Calculated properties

DFT (PBE) gives hexagonal delafossite CuScO2 (+0.8% biaxial strain in the (0001) plane) a strain-induced change in total energy of 0.923 meV per atom and a mean in-plane stress σ∥ (positive = tensile) of 1.686 GPa.

DFT-LDA gives h-MgO (space group P63/mmc) a volume of 11.0 Å^3/atom. As measured, MgO (Fm-3m) has a volume of 9.31 Å³/atom (296 K, diffraction).

PET-MAD-S 1.6 (machine-learned potential) gives Re3Al (space group Fm-3m) an incompressibility of 285 GPa.

SevenNet-l3i5 (machine-learned potential) predicts that Al3TiO6 (space group R3) has an enthalpy of formation of -2.91 eV atom⁻¹.